HSE06 run on tetragonal ScGaAlN₃ (space group I4mm), P = 7.5 GPa finished: calculated band gap = 1.9 eV
PBEsol run on tetragonal Au₂AgCu₂Sn (space group P4̄m2) finished: formation energy per atom = 0.2 eV per atom
WC run on rhombohedral RbTlPb₂Cl₆ (space group R3) finished: calculated band gap = 2.8 eV
HSE06+BSE run on rhombohedral Sr₂AgO₂Br (space group R3̄m) finished: binding energy Eb of the lowest-energy direct exciton = 1.345 eV, optical gap (lowest bright exciton) = 3.346 eV, BSE refractive index at 589 nm = 2.068
PET-OMAD-S+D3(BJ) (machine-learned potential) run on corundum-type In2O3 (space group R-3c), +0.75% biaxial strain in the (11-20) plane finished: V/N = 13 Å^3/atom [measured: unstrained In2O3 (R-3c): volume = 12.61 Å³/atom (diffraction)]
r2SCAN+SOC run on Li2InScSe3S (space group P1) (remark: doubtful: it includes the strain energy of another functional's geometry) finished: formation energy per atom = -1.4 eV per atom
r²SCAN run on monoclinic TeSe₃O₁₂ (space group P2), [001]–[010] shear strain: +4.5% finished: frequency of the lowest Γ-point optical mode (negative values denote imaginary frequencies) = 76.81 cm-1, average high-frequency dielectric constant = 4.479, long-wavelength refractive index n∞ averaged over polarisation directions = 2.116
PBEsol run on orthorhombic Ca₂Co₄B₄ON (space group Cmmm) finished: V/N = 10 Å^3/atom
BEEF-vdW run on tetragonal ordered Hf₀.₅Zr₁.₅Zn (space group P4mm) finished: average DOS within approximately ±0.2 eV of the Fermi level = 1.015 states/eV per atom
PBEsol run on rhombohedral CaZn₂Al (space group R3̄m) finished: formation energy per atom = -0.2 eV per atom
HSE06 run on tetragonal TaNi₂Si₂ (space group I4/mmm), same cell size and shape as HfNi₂Si₂ finished: average DOS within approximately ±0.2 eV of the Fermi level = 0.267 states/eV per atom
PBEsol run on monoclinic La₂AgAuIn₂Ga₄ (space group C2) finished: bulk modulus B0 = 81 GPa
HSE06 run on trigonal PdNi₂InSb (space group P3m1), P = 10 GPa finished: average DOS within approximately ±0.2 eV of the Fermi level = 0.353 states/eV per atom
PBE0 run on Na2AgCl3 (space group Immm) (remark: without LO-TO splitting) finished: maximum zone-center phonon frequency (no LO-TO splitting) = 179 cm-1
r²SCAN run on trigonal In₃Al₃P₂Sb₄ (space group P3m1), P = 6 GPa finished: length of lattice vector a = 4.203 Å, c-axis length = 20.87 Å, calculated density = 5.067 g/cm3, average nearest-neighbor distance = 2.519 Å, shortest Al nearest-neighbour distance = 2.327 Å, longest Al bond length in the first coordination shell = 2.602 Å
PBEsol run on rhombohedral NaYSeTe (space group R3m), same cell size and shape as NaBiSeTe finished: calculated band gap = 1.3 eV
PBEsol run on monoclinic In₄As₂NP (space group Cm) finished: frequency of the lowest Γ-point optical mode (negative values denote imaginary frequencies) = 31.64 cm-1
PBEsol on HSE06 bands + SOC run on ZnSiN2 (space group P3m1) finished: electron mobility averaged over all directions at 300 K = 500.9 cm² V⁻¹ s⁻¹, basal-plane electron mobility at 300 K = 540.6 cm² V⁻¹ s⁻¹, c-axis electron mobility at 300 K = 421.6 cm² V⁻¹ s⁻¹, hole mobility μh at 300 K (averaged over directions) = 30.55 cm² V⁻¹ s⁻¹, μh (⊥ c, 300 K) = 40.02 cm² V⁻¹ s⁻¹, c-axis μp at 300 K = 11.62 cm² V⁻¹ s⁻¹
PBEsol run on monoclinic HfZr₂O₆ (space group Cm) finished: VRH shear modulus G = 53.08 GPa, E_Hill = 141.8 GPa, Poisson's ratio (Voigt–Reuss–Hill average) = 0.335, polycrystalline longitudinal sound velocity = 5.856 km s⁻¹, shear sound speed (polycrystalline) = 2.915 km s⁻¹
AM05 run on Ag2Au (space group I4/mmm) finished: V/N = 17 Å^3/atom
PBEsol run on 3R-CuGaO₂, P = 5 GPa (remark: without LO-TO splitting) finished: maximum zone-center phonon frequency (no LO-TO splitting) = 730 cm-1 [measured: CuGaO2 (rhombohedral delafossite, R-3m) at ambient pressure: highest zone-centre phonon = 729 cm⁻¹ (Raman spectroscopy)]
TM run on Ag3TiAl4 (space group P4/mmm), on the lattice of Ag3CoAl4 finished: calculated band gap = 0.0 eV
PBEsol run on tetragonal Al₃P₂As (space group I4̄m2), under biaxial strain of -0.5% in the (110) plane finished: frequency of the lowest Γ-point optical mode (negative values denote imaginary frequencies) = 100.6 cm-1, directionally averaged lattice thermal conductivity κL at 300 K = 41.58 W/mK, lattice thermal conductivity κ⊥ (normal to c) at 300 K = 47.17 W/mK, lattice thermal conductivity (κxx + κyy + κzz)/3 at 300 K with one isotope per element = 41.58 W/mK
r²SCAN run on tetragonal Ga₃P₂Sb (space group I4̄m2), P = 3 GPa finished: dilatation ΔV/V = -3.667 %